{"formula": "orthorhombic CsRbVF₇", "sg": "Pmmn", "xc": "r²SCAN", "calculated band gap on the k-point mesh, which may exceed the true gap (0 if below 0.1 eV) [eV]": 2.45}
{"formula": "trigonal Ga₃AlN₃P", "sg": "P3m1", "case": "+0.75% biaxial strain parallel to (0001)", "xc": "PBE+D3(BJ)", "electronic density of states near the Fermi level (within about 0.2 eV) [states/eV per atom]": 0.059}
{"formula": "rhombohedral TiCr₃S₆", "sg": "R3", "xc": "LDA", "electronic density of states near the Fermi level (within about 0.2 eV) [states/eV per atom]": 0.378, "spin polarization ratio near the Fermi energy [%]": -89.52, "largest single-site spin moment (m_max) [μB]": 2.572}
{"formula": "tetragonal ordered CdSe₀.₂Te₀.₈", "sg": "I-4", "case": "under uniaxial strain of +1.5% in the [110] direction", "xc": "PBEsol", "cell parameter along the c axis [angstrom]": 6.336, "D_calc [g/cm3]": 5.845, "average nearest-neighbour interatomic distance [angstrom]": 2.723, "d_min(Te–first shell) [angstrom]": 2.795, "longest center-to-vertex distance in the Te coordination polyhedron [angstrom]": 2.809, "average Poisson strain [%]": -0.558}
{"formula": "orthorhombic KBiTi₂O₆", "sg": "Pmm2", "case": "using the KBiHf₂O₆ cell parameters", "xc": "r²SCAN", "m_e* [m_0]": 2.03}
{"formula": "orthorhombic Rb₂MnSe₂", "sg": "Ibam", "case": "-1.2% biaxial strain parallel to (100)", "xc": "AM05", "magnetization M [μB per atom]": 1.00}
{"formula": "monoclinic Ce₃ZrO₈", "sg": "C2/m", "case": "under 20 GPa", "xc": "HSE06", "calculated direct gap E_g,dir [eV]": 4.071}
{"formula": "hexagonal ordered In₀.₅Ga₀.₅S", "sg": "P6₃mc", "xc": "PET-MAD-S 1.6+D3(BJ) (machine-learned potential)", "Hill shear modulus [GPa]": 19.94, "modulus of elasticity (Hill average) [GPa]": 50.25, "elastic constant C11 [GPa]": 95.06, "elastic constant C12 [GPa]": 31.23, "elastic constant C13 [GPa]": 12.93, "elastic constant C33 [GPa]": 41.96}
{"formula": "trigonal SnGeSi", "sg": "P-3m1", "xc": "GFN1-xTB (tight binding)", "atomic volume [A^3/atom]": 26.0}
{"formula": "trigonal FePtNi", "sg": "P3m1", "xc": "WC", "calculated E_gap [eV]": 0.00}
{"formula": "cubic STO", "xc": "GW (G0W0@PBE)", "calculated direct gap E_g,dir [eV]": 3.710, "measured": "smallest direct gap = 3.75 eV (perovskite, ellipsometry)"}
{"formula": "AuTlO2", "sg": "R-3m", "xc": "r2SCAN+rVV10", "electronic density of states near the Fermi level (within about 0.2 eV) [states/eV per atom]": 0.276, "mean Fermi velocity ⟨v_F⟩ [10⁵ m/s]": 3.324}
{"formula": "Ba3ZrTi2O9", "sg": "P4/mmm", "case": "+1% biaxial strain in the (001) plane", "xc": "PET-MAD-S 1.6 (machine-learned potential)", "strain-induced change in total energy [meV atom⁻¹]": 2.743, "mean in-plane stress σ_∥ (positive = tensile) [GPa]": 3.195}
{"formula": "trigonal GdYO₃", "sg": "P3m1", "xc": "PBE0", "remark": "doubtful: the step to a band edge, which was taken from another method's bands, may not hold here", "calculated E_gap [eV]": 6.53}
{"formula": "ordered GeTe₀.₇₅S₀.₂₅", "case": "two-dimensional crystal, biaxially strained in plane by +2.4%", "xc": "PET-OMat-S (machine-learned potential)", "strain-induced change in total energy [meV atom⁻¹]": 6.723, "mean normal membrane stress (tension positive) [N/m]": 0.910}
{"formula": "β-cobalt", "case": "opposite spins on successive (001) layers", "xc": "PBEsol", "D_calc [g/cm3]": 9.925, "average nearest-neighbour interatomic distance [angstrom]": 2.407, "measured": "Co (fcc, Fm-3m): density = 8.8 g/cm³ (298 K)"}
{"formula": "Ba2ZrRuO6", "sg": "I4/mmm", "case": "on the lattice of Sr2ZrRuO6", "xc": "optB88-vdW", "calculated E_gap [eV]": 0.00}
{"formula": "M'-yttrium tantalate", "sg": "P2/c", "case": "under uniaxial strain of +0.5% in the [010] direction", "xc": "PBE", "longest center-to-vertex distance in the O coordination polyhedron [angstrom]": 2.001, "average Poisson strain [%]": -0.095}
{"formula": "monoclinic Ti₂W₂Cu", "sg": "Cm", "case": "under uniaxial strain of -1% in the [010] direction", "xc": "MACE-MPA-0 (machine-learned potential)", "atomic volume [A^3/atom]": 15.4}
{"formula": "MnPdCo2Ni4", "sg": "Pmm2", "xc": "AM05", "magnetization M [μB per atom]": 0.96}
{"formula": "orthorhombic Ag₃Sn", "case": "under uniaxial strain of -0.8% in the [001] direction", "xc": "PBE", "atomic volume [A^3/atom]": 19.4, "measured": "unstrained Ag3Sn (Pmmn): volume = 18.49 Å³/atom (diffraction)"}
{"formula": "rhombohedral NaAuC₂N₂", "sg": "R-3", "xc": "LAK", "remark": "doubtful: it includes the strain energy of another functional's geometry", "formation energy per atom [eV/atom]": -0.24}
{"formula": "tetragonal Mg₃MnTe₄", "sg": "P-4m2", "case": "+0.75% biaxial strain parallel to (001)", "xc": "PBE", "(001) out-of-plane strain [%]": -0.998}
{"formula": "MgIr2Ge", "sg": "Fm-3m", "xc": "PBEsol", "electronic density of states near the Fermi level (within about 0.2 eV) [states/eV per atom]": 0.339, "mean Fermi velocity ⟨v_F⟩ [10⁵ m/s]": 3.136}